formula & symmetry & functional & bulk modulus K [GPa] & measured \\
\hline
Cu6 Ga6 Sr1 & Immm & DFT (r2SCAN) & 101 & - \\
CuCr2O4 (copper(II) chromite) & I4_1/amd & r2SCAN+U & 189 & bulk modulus = 152 GPa (powder, 300 K, diamond-cell X-ray diffraction in helium) \\
Ag1 Rb1 S3 Zr1 & P2_1/m & DFT (r2SCAN) & 35 & - \\
Ce1 Ni1 Pb1 & F-43m & DFT (r2SCAN) & 88 & - \\
Mn2 Se6 Zr1 & P-3m1 & r2SCAN+rVV10 & 36 & - \\
Ag4 P2 S7 & C2/c & r2SCAN+rVV10 & 39 & - \\
Ti2NiAl & I4/mmm & DFT (r2SCAN) & 136 & - \\
Sb4 Se8 Si1 & F-43m & r2SCAN+rVV10 & 37 & - \\
Cd7 Cu16 O32 Zn1 & I-4 & r2SCAN+U & 149 & - \\
stannite CZGS & - & DFT (r2SCAN) & 83 & - \\
LiNdBi & Pnma & r2SCAN+rVV10 & 48 & - \\
Cu2 Sc1 Zn1 & P6_3/mmc & DFT (r2SCAN) & 110 & - \\